Simulation summary

| Crystal | Space group | System | Theory | Result | experimental value |
|---|---|---|---|---|---|
| Pb3S2Se | Immm | (010) surface, 12.0 Å film | HSEsol | theoretical band gap 1.52 eV | - |
| cubic Ti | Fm-3m, #225 | (110) surface plane, 8.6 Å film | r²SCAN | work function 3.28 eV | Ti (P63/mmc): work function 4.33 eV |